Crystal & Symmetry & System & Functional & Average volume per atom [Å³/atom] & experimental value \\
\hline
Y$_{3}$ZnIn$_{2}$Al$_{3}$ & P-62m, No. 189 & - & DFT (LDA) & 20.9 & - \\
Sr2Au4ZnAgAl4 & C2/m & at 1 GPa & r²SCAN+D4 & 20.5 & - \\
ZnIn2Se4 & P-42m & -1% biaxial strain in the (001) plane & PET-OMat-S (machine-learned potential) & 28.1 & unstrained ZnIn2Se4 (I-4): volume 26.60 Å³/atom (diffraction) \\
HgZnS$_{2}$ & I-42d, No. 122 & under an applied pressure of 4.5 GPa & MACE-MPA-0 (machine-learned potential) & 21.8 & - \\
AlGaSnI$_{6}$ & R3, No. 146 & +0.5% [1-100] uniaxial strain & r²SCAN+D3(BJ) & 41.1 & - \\
NaGaPH & P3m1, No. 156 & - & DFT (LDA) & 16.4 & - \\
BaRhSi$_{3}$ & I4mm, No. 107 & - & SevenNet-0 (machine-learned potential) & 19.7 & - \\
Sb$_{2}$O$_{2}$Te & I4/mmm, No. 139 & - & DFT (PBEsol) & 18.3 & - \\